Experimentally, EuGa2Se4 (Fddd) has a volume of 26.18 Å³/atom (diffraction).
Q: What does HSE06 give for EuGa2Se4 (space group Fddd)?
A: The V/N is 27.0 Å³ per atom.

In the lab, TiB2 (P6/mmm) shows a volume of 8.55 Å³/atom (diffraction).
Task: estimate the BLYP result for AlB2-type titanium diboride (space group P6/mmm).
Answer: V/N 8.8 Å³ per atom

Experimentally, Os2Si3 (Pbcn) has a volume of 13.74 Å³/atom (diffraction).
Task: estimate the LDA result for osmium sesquisilicide (space group Pbcn).
Answer: V/N 13.7 Å³ per atom

Experiment gives InGaO3 (P63/mmc) a volume of 11.42 Å³/atom (diffraction).
Task: estimate the PBE+D3 result for hexagonal InGaO3.
Answer: V/N 11.8 Å³ per atom

Q: What does revTPSS give for molybdenum borocarbide (space group Cmcm)?
A: The V/N is 10.2 Å³ per atom.

Experiment gives LiCrGe2O6 (P21/c) a volume of 10.79 Å³/atom (295 K, diffraction).
Task: estimate the vdW-DF-cx result for clinopyroxene LiCrGe2O6 (space group P2_1/c).
Answer: V/N 10.8 Å³ per atom

As measured, CdIn2Te4 (I-4) has a volume of 34.10 Å³/atom (diffraction).
Q: What does BLYP give for defect chalcopyrite cadmium indium telluride?
A: The V/N is 40.8 Å³ per atom.

As measured, VAu2 (Cmcm) has a volume of 15.93 Å³/atom (diffraction).
Task: estimate the PET-OMat (a learned potential that was trained on PBE), at its own relaxed structure and not DFT's result for VAu2 (space group Cmcm) (remark: in space group I4/mmm).
Answer: V/N 16.8 Å³ per atom

As measured, BaClF (P4/nmm) has a volume of 23.56 Å³/atom (diffraction).
Task: estimate the MS2 result for zhangpeishanite (barium fluorochloride).
Answer: V/N 23.3 Å³ per atom

In the lab, CaNb2O6 (Pbcn) shows a volume of 12.41 Å³/atom (diffraction).
Q: What does AM05 give for columbite-type calcium metaniobate?
A: The V/N is 12.6 Å³ per atom.

Experimentally, MnMoO4 (C2/m) has a volume of 14.23 Å³/atom (diffraction).
Q: What does LAK give for alpha-manganese molybdate?
A: The V/N is 14.4 Å³ per atom.

In the lab, Si2ON2 (Cmc21) shows a volume of 11.82 Å³/atom (diffraction).
Task: estimate the PBE result for sinoite (disilicon dinitride oxide).
Answer: V/N 12.2 Å³ per atom

In experiments on CeSi (Pnma), the volume is 24.42 Å³/atom (diffraction).
Q: What does r2SCAN give for cerium monosilicide (space group Pnma)?
A: The V/N is 24.4 Å³ per atom.

Experiment gives CaMg2 (P63/mmc) a volume of 28.74 Å³/atom (293 K, diffraction).
Q: What does PET-MAD (a learned potential that was trained on r²SCAN), at its own relaxed structure and not DFT's give for hexagonal Laves phase CaMg2?
A: The V/N is 28.7 Å³ per atom.

When CoTiO3 (R-3) is measured, the volume is 10.31 Å³/atom (diffraction).
Q: What does rev-vdW-DF2 give for CoTiO3 (space group R-3)?
A: The V/N is 10.1 Å³ per atom.

Q: What does PBEsol give for thallium bismuth telluride (space group R-3m)?
A: The V/N is 33.8 Å³ per atom.

As measured, AlH3 (Pnnm) has a volume of 9.52 Å³/atom (293 K, diffraction).
Q: What does HSE06+D3 give for AlH3 (space group R-3c)?
A: The V/N is 7.7 Å³ per atom.

In the lab, Ni2MnSn (Fm-3m) shows a volume of 13.91 Å³/atom (diffraction).
Q: What does PBEsol give for Heusler Ni2MnSn (space group Fm-3m)?
A: The V/N is 13.2 Å³ per atom.

Measurements on Pd2Si (P-62m) find a volume of 13.94 Å³/atom (diffraction).
Q: What does LAK give for palladium silicide (space group P-62m)?
A: The V/N is 14.8 Å³ per atom.

As measured, MnO (Fm-3m) has a volume of 10.96 Å³/atom (diffraction).
Task: estimate the r2SCAN result for rock-salt MnO (space group Fm-3m).
Answer: V/N 10.8 Å³ per atom

In the lab, KTiO(AsO4) (Pna21) shows a volume of 14.57 Å³/atom (diffraction).
Q: What does r²SCAN+D4 give for KTA (potassium titanyl arsenate)?
A: The V/N is 14.4 Å³ per atom.

When La3S4 (I-43d) is measured, the volume is 23.76 Å³/atom (diffraction).
Q: What does LAK give for La3S4 (space group I-43d)?
A: The V/N is 25.1 Å³ per atom.

Experimentally, PdPb2 (I4/mcm) has a volume of 22.95 Å³/atom (diffraction).
Q: What does BLYP give for PdPb2 (space group I4/mcm)?
A: The V/N is 26.5 Å³ per atom.

When NaVSi2O6 (C2/c) is measured, the volume is 10.67 Å³/atom (diffraction).
Task: estimate the PBEsol, at 300 K with vibrations, on the crystal relaxed again in that result for NaVSi2O6 pyroxene.
Answer: V/N 10.8 Å³ per atom

When Ba2BiInSe5 (Cmc21) is measured, the volume is 30.29 Å³/atom (293 K, diffraction).
Q: What does vdW-DF-cx give for Ba2BiInSe5 (space group Cmc2_1)?
A: The V/N is 29.8 Å³ per atom.

Q: What does RPBE give for CdFe2O4 spinel ferrite?
A: The V/N is 12.5 Å³ per atom.

When SrMoO4 (I41/a) is measured, the volume is 14.55 Å³/atom (diffraction).
Q: What does PBE give for scheelite-type SrMoO4 (space group I41/a)?
A: The V/N is 15.2 Å³ per atom.

In the lab, K2Mo2O7 (P-1) shows a volume of 15.79 Å³/atom (diffraction).
Q: What does r²SCAN+rVV10 give for potassium dimolybdate (space group P-1)?
A: The V/N is 15.4 Å³ per atom.

When BaRuO3 (R-3m) is measured, the volume is 13.78 Å³/atom (diffraction).
Task: estimate the HSE06+D3 result for 9R-barium ruthenate.
Answer: V/N 13.3 Å³ per atom

Experimentally, Li (Im-3m) has a volume of 21.61 Å³/atom (293 K, diffraction).
Task: estimate the r2SCAN result for body-centered cubic lithium.
Answer: V/N 21.0 Å³ per atom

When Ga2O3 (C2/m) is measured, the volume is 10.44 Å³/atom (273 K, diffraction).
Task: estimate the BEEF-vdW result for β-Ga2O3 (space group C2/m).
Answer: V/N 11.1 Å³ per atom

Task: estimate the HSE06 result for potassium hexaboride (space group Pm-3m).
Answer: V/N 10.6 Å³ per atom